When tetragonal HgBa2CoO4 (P4/mmm, tetragonal) is calculated with DFT-PBEsol, the density is 7.107 g/cm³, the mean distance to the nearest neighbour is 2.148 Å, the lattice constant a is 3.756 Å, the lattice constant c is 9.907 Å and the mean distance from the Co site to its 4 nearest neighbours is 1.878 Å. We ran DFT-PBEsol on AgCrS2 (R3m) (spins alternating (10-10) planes) and found that its density is 5.445 g/cm³ and its mean distance to the nearest neighbour is 2.367 Å. We ran DFT-PBEsol on orthorhombic Pb2CdSSe2 (Immm, orthorhombic) and found that its density is 7.742 g/cm³, its mean distance to the nearest neighbour is 2.823 Å, its lattice constant a is 4.113 Å, its lattice constant b is 6.028 Å, its lattice constant c is 12.40 Å and its mean distance from the Cd site to its 6 nearest neighbours is 2.860 Å. We ran PBE+D3(BJ) on orthorhombic BPTe4 (I222, orthorhombic) and found that its density is 5.481 g/cm³, its mean distance to the nearest neighbour is 2.318 Å, its lattice constant a is 6.132 Å, its lattice constant b is 6.439 Å, its lattice constant c is 8.474 Å and its mean distance from the Te site to its 2 nearest neighbours is 2.392 Å. We ran DFT (LDA) on orthorhombic Ti2TaCu6Pt3 (Pmm2, orthorhombic) and found that its density is 12.97 g/cm³, its mean distance to the nearest neighbour is 2.581 Å, its lattice constant a is 3.821 Å, its lattice constant b is 3.911 Å, its lattice constant c is 10.65 Å and its mean distance from the Cu site to its 12 nearest neighbours is 2.648 Å. When tetragonal DyBi2O4Br (P4/mmm, tetragonal) is calculated with DFT-PBE, the density is 8.350 g/cm³, the mean distance to the nearest neighbour is 2.433 Å, the lattice constant a is 3.921 Å, the lattice constant c is 9.370 Å and the mean distance from the Br site to its 20 nearest neighbours is 3.725 Å. When DyBi2O4Br (P4/mmm) is measured, a = 3.875, c = 9.15 Å (diffraction). We ran DFT-PBE on AlPO4 (P21) and found that its density is 2.080 g/cm³, its mean distance to the nearest neighbour is 1.568 Å, its lattice constant a is 5.101 Å, its lattice constant b is 8.482 Å, its lattice constant c is 5.171 Å and its β of the conventional cell is 119.5 °. When AlPO4 (hexagonal, P3121) is measured, the density is 2.59 g/cm³ (298 K). We ran rVV10 on ScCl3 (R-3) and found that its density is 2.447 g/cm³, its mean distance to the nearest neighbour is 2.505 Å, its lattice constant a is 6.383 Å, its lattice constant c is 17.46 Å and its mean distance from the Sc site to its 6 nearest neighbours is 2.506 Å. Experiment gives ScCl3 (R-3) a density of 2.4 g/cm³ (298 K) and a = 6.384, c = 17.78 Å (BiI3 type). When α-PbO is calculated with rev-vdW-DF2, the density is 9.045 g/cm³, the mean distance to the nearest neighbour is 2.341 Å, the lattice constant a is 4.033 Å, the lattice constant c is 5.039 Å and the shortest distance from Pb to another atom is 2.341 Å. As measured, it has a density of 9.13 g/cm³ (α) and a = 3.976, c = 5.025 Å (tetragonal). We ran DFT-PBEsol on tetragonal CsLaMoO5 (P4/nmm, tetragonal) and found that its density is 5.001 g/cm³, its mean distance to the nearest neighbour is 2.068 Å, its lattice constant a is 5.853 Å, its lattice constant c is 8.680 Å and its mean distance from the Cs site to its 4 nearest neighbours is 3.001 Å. We ran DFT-PBE on trigonal InGa2NAs2 (P3m1, trigonal) and found that its density is 5.412 g/cm³, its mean distance to the nearest neighbour is 2.288 Å, its lattice constant a is 3.896 Å, its lattice constant c is 9.759 Å and its mean distance from the N site to its 4 nearest neighbours is 2.217 Å. We ran DFT-PBE on Ca3Zr2O7 (I4/mmm) and found that its density is 3.981 g/cm³, its mean distance to the nearest neighbour is 2.156 Å, its lattice constant a is 4.134 Å, its lattice constant c is 20.24 Å and its mean distance from the Ca site to its first shell of neighbours is 2.810 Å.